Formula & Symmetry & System & Theory & Remark & Calculated energy gap [eV] & measured \\
\hline
Ga5ScN6 & P3m1 & - & r2SCAN0 & - & 4.02 & - \\
W$_4$S$_3$Se$_4$Te & P3m1, No. 156 & 1 GPa & HSE06@PBE & - & 0.97 & - \\
Pb$_2$SSe & R-3m, No. 166 & - & PBE & - & 0.46 & PbS0.5Se0.5 (alloy, Fm-3m): band gap 0.33 eV (300 K) \\
Lu4P2O3 & P-6m2 & on the lattice of La4P2O3 & HSEsol & doubtful: the step to a band edge, which was taken from another method's bands, may not hold here & 0.00 & - \\